Computed values

Q: What does PBEsol give for SrMg2N2 in P4mm (-1.5% uniaxial strain along [100]) (remark: without LO-TO splitting)?
A: The highest-frequency Γ mode without LO–TO splitting is 638 1/cm.

Task: estimate the PBEsol result for ordered NaTa0.5Nb0.5O3 in R3 (remark: without LO-TO splitting).
Answer: highest-frequency Γ mode without LO–TO splitting 780 1/cm

Q: What does PBEsol give for RbCl in Pm-3m (+1.2% biaxial strain in the (110) plane) (remark: without LO-TO splitting)?
A: The highest-frequency Γ mode without LO–TO splitting is 104 1/cm.
In experiments on RbCl (Fm-3m), the highest zone-centre phonon is 118 cm⁻¹ (film, far-infrared transmission).

Task: estimate the PET-OMat-S (machine-learned potential) result for Co2PtNi2 in R-3m (remark: without LO-TO splitting).
Answer: highest-frequency Γ mode without LO–TO splitting 282 1/cm

Task: estimate the EAM (force field) result for NiAg in R-3m (at a pressure of 1.5 GPa) (remark: without LO-TO splitting).
Answer: highest-frequency Γ mode without LO–TO splitting 231 1/cm

Task: estimate the PBEsol result for TiSiN2O in Cc (+0.5% uniaxial strain parallel to [001]) (remark: without LO-TO splitting).
Answer: highest-frequency Γ mode without LO–TO splitting 947 1/cm

Q: What does PET-OMAD-S (machine-learned potential) give for GaAlNP in P3m1 (remark: without LO-TO splitting)?
A: The highest-frequency Γ mode without LO–TO splitting is 658 1/cm.

Task: estimate the PET-MAD-S 1.6 (machine-learned potential) result for cuprite Cu2O ((110) plane strained biaxially by +2.4%, remaining dimensions unchanged) (remark: without LO-TO splitting).
Answer: highest-frequency Γ mode without LO–TO splitting 611 1/cm
When unstrained Cu2O (Pn-3m) is measured, the highest zone-centre phonon is 79 meV (Γ4- (Γ15-) mode).

Task: estimate the MACE-MPA-0 (machine-learned potential) result for Ba2TaOsO6 in P4/mmm (remark: without LO-TO splitting).
Answer: highest-frequency Γ mode without LO–TO splitting 587 1/cm

Q: What does SevenNet-0 (machine-learned potential) give for Nb2TiN3 in I4/mmm (remark: without LO-TO splitting)?
A: The highest-frequency Γ mode without LO–TO splitting is 632 1/cm.

Q: What does rigid-ion Morse (force field) give for Ca2GeO4 in P21/c (remark: without LO-TO splitting)?
A: The highest-frequency Γ mode without LO–TO splitting is 877 1/cm.

Task: estimate the GFN1-xTB (tight binding) result for 1T-TiS2 in P-3m1 (+1% biaxial strain in the (0001) plane) (remark: doubtful: it relaxed to a cell whose proportions differ from the given one's by over 8%; without LO-TO splitting).
Answer: highest-frequency Γ mode without LO–TO splitting 309 1/cm

Q: What does PET-OMat-S (machine-learned potential) give for B2 NiAl in Pm-3m (under biaxial strain of -1.6% in the (111) plane) (remark: without LO-TO splitting)?
A: The highest-frequency Γ mode without LO–TO splitting is 319 1/cm.

Q: What does PBE+D3(BJ) give for SrSnSe3 in P63/mmc (remark: without LO-TO splitting)?
A: The highest-frequency Γ mode without LO–TO splitting is 201 1/cm.

Q: What does rev-vdW-DF2 give for beta-SnSe ((010) plane strained biaxially by +2%, remaining dimensions unchanged) (remark: without LO-TO splitting)?
A: The highest-frequency Γ mode without LO–TO splitting is 162 1/cm.

Q: What does PBEsol give for Sc3In2N5 in I4/mmm (-3% biaxial strain in the (001) plane, other dimensions held) (remark: without LO-TO splitting)?
A: The highest-frequency Γ mode without LO–TO splitting is 604 1/cm.

Task: estimate the PBE result for L10 NiCu (remark: without LO-TO splitting).
Answer: highest-frequency Γ mode without LO–TO splitting 274 1/cm

Q: What does PET-OMAD-S (machine-learned potential) give for GaAl2Sb3 in P3m1 (ε = +2.4% along [0001], all other strain components zero) (remark: without LO-TO splitting)?
A: The highest-frequency Γ mode without LO–TO splitting is 307 1/cm.

Task: estimate the PBE result for a freestanding sheet of GaTe (in the unit cell of GaSe) (remark: without LO-TO splitting).
Answer: highest-frequency Γ mode without LO–TO splitting 295 1/cm

Q: What does MACE-MPA-0+D3(BJ) (machine-learned potential) give for ordered PbZr0.5Ti0.5O3 in Pmm2 (remark: without LO-TO splitting)?
A: The highest-frequency Γ mode without LO–TO splitting is 702 1/cm.

Q: What does revPBE give for osbornite (TiN) (under biaxial strain of -4.5% in the (001) plane) (remark: without LO-TO splitting)?
A: The highest-frequency Γ mode without LO–TO splitting is 640 1/cm.

Task: estimate the PBEsol result for LaFeSi in P4/nmm (-0.5% uniaxial strain parallel to [110]) (remark: without LO-TO splitting).
Answer: highest-frequency Γ mode without LO–TO splitting 393 1/cm

Task: estimate the PBEsol result for AgSn in P63/mmc (remark: without LO-TO splitting).
Answer: highest-frequency Γ mode without LO–TO splitting 192 1/cm

Q: What does rVV10 give for ordered W0.5Mo0.5STe in P-6m2 (-4.5% uniaxial strain parallel to [1-100]) (remark: without LO-TO splitting)?
A: The highest-frequency Γ mode without LO–TO splitting is 391 1/cm.

Q: What does MACE-MPA-0 (machine-learned potential) give for InAlO3 in R3c (remark: without LO-TO splitting)?
A: The highest-frequency Γ mode without LO–TO splitting is 650 1/cm.

Q: What does PET-MAD-S 1.6 (machine-learned potential) give for In2GaP2Sb in P3m1 (remark: without LO-TO splitting)?
A: The highest-frequency Γ mode without LO–TO splitting is 344 1/cm.

Q: What does revPBE give for α-Ti (remark: without LO-TO splitting)?
A: The highest-frequency Γ mode without LO–TO splitting is 172 1/cm.

Q: What does GFN1-xTB (tight binding) give for ordered Ge0.75Si0.25 in P3m1 (remark: without LO-TO splitting)?
A: The highest-frequency Γ mode without LO–TO splitting is 324 1/cm.

Q: What does PET-OMAD-S (machine-learned potential) give for HfMoN2 in P-6m2 (remark: without LO-TO splitting)?
A: The highest-frequency Γ mode without LO–TO splitting is 577 1/cm.

Q: What does PET-OMat-S (machine-learned potential) give for β-MoGe2 ((001) plane strained biaxially by +1%, remaining dimensions unchanged) (remark: without LO-TO splitting)?
A: The highest-frequency Γ mode without LO–TO splitting is 240 1/cm.

Task: estimate the PET-MAD-S 1.6 (machine-learned potential) result for TiTaC2 in Pmmn (+4.5% shear strain between [001] and [100]) (remark: without LO-TO splitting).
Answer: highest-frequency Γ mode without LO–TO splitting 681 1/cm

Q: What does PBE give for a freestanding sheet of FeSe (uniaxial strain of +1% parallel to the shortest primitive vector) (remark: doubtful; without LO-TO splitting)?
A: The highest-frequency Γ mode without LO–TO splitting is 328 1/cm.